DFT results

Li2TaNbS6 (space group Pmc21) by MACE-MPA-0 (machine-learned potential) → lowest optical phonon frequency at Γ (imaginary shown as negative) 36.50 cm-1
As<sub>4</sub>Mg<sub>3</sub>Pd<sub>3</sub> (space group P-43m, No. 215), -0.8% strain applied along the [111] axis by PBEsol → density of states within about 0.2 eV of the Fermi energy 0.535 states/eV per atom, elastic strain energy 0.212 meV/atom, applied uniaxial stress (σ > 0 for tension) -0.408 GPa
Al2Ga2SiO8 (space group C2/m) by PBE → hole effective mass (harmonic mean over directions) 3.986 m_0
ordered K<sub>0.5</sub>Rb<sub>0.5</sub>H (space group P4/mmm, No. 123) by PET-OMat-S (machine-learned potential) → formation energy -0.12 eV atom⁻¹
O<sub>5</sub>V<sub>2</sub> (space group Cmmm, No. 65) by PBEsol → ρ 3.788 g/cm³, mean NN distance 1.809 Å, a-axis length 3.624 Å, length of lattice vector b 12.15 Å, unit-cell edge length c 3.620 Å, mean V-site bond distance (CN = 6) 1.871 Å; vs lab value: O5V2 (Pmmn): density 3.32 g/cm³ (293 K)
Sr2SnZrO6 (space group Amm2) by PBE (remark: doubtful) → hole effective mass (harmonic mean over directions) 1.387 m_0
FeNi<sub>2</sub>Pt (space group Pmm2, No. 25), -1.5% (001) biaxial strain by EAM (force field) → elastic strain energy 2.214 meV/atom, average of the two in-plane principal stresses (tension taken as positive) -2.159 GPa
Sn3SiC4 (space group P-43m) by PBEsol → hole effective mass (harmonic mean over directions) 0.497 m_0
ZnSnO3 (space group R32) by r²SCAN → hole effective mass (harmonic mean over directions) 1.664 m_0, Hill shear modulus 61.07 GPa, VRH-averaged elastic modulus E 164.5 GPa, C11 288.4 GPa, C12 159.4 GPa
GeSiO4 (space group P63), -1.5% biaxial strain in the (0001) plane by PBE → a-axis length 5.054 Å, unit-cell edge length c 8.991 Å, ρ 2.750 g/cm³, mean NN distance 1.645 Å, shortest Si–X distance (X in the first shell) 1.615 Å, maximum first-shell Si–neighbour separation r<sub>max</sub> 1.635 Å
HfSSi (space group P4/nmm, No. 129), -1% (001) biaxial strain by PBEsol → a-axis length 3.468 Å, unit-cell edge length c 7.968 Å, ρ 8.270 g/cm³, mean NN distance 2.558 Å, shortest Hf–X distance (X in the first shell) 2.611 Å, strain component in the direction normal to (001) 0.732 %; vs lab value: unstrained HfSSi (P4/nmm): a = 3.52, c = 8 Å (diffraction)
ordered Sc<sub>0.75</sub>Ga<sub>0.25</sub>N (space group R-3m, No. 166), +0.75% strain applied along the [11-20] axis by PET-OMat-S+D3(BJ) (machine-learned potential) → elastic strain energy 0.598 meV/atom, applied uniaxial stress (σ > 0 for tension) 2.337 GPa